r2SCAN run on tetragonal VNiCuZn (space group #99) finished: largest sphere-integrated spin magnetisation = 1.02 μB
r2SCAN run on monoclinic VGa (space group #11) finished: largest sphere-integrated spin magnetisation = 1.69 μB
r2SCAN run on tetragonal CaMnSi (space group #129) finished: largest sphere-integrated spin magnetisation = 3.75 μB [observed: ordered moment 3.27 μB (powder, for Mn, neutron diffraction)]
r2SCAN run on tetragonal MnRh₁₄Pt (space group #123) finished: largest sphere-integrated spin magnetisation = 3.83 μB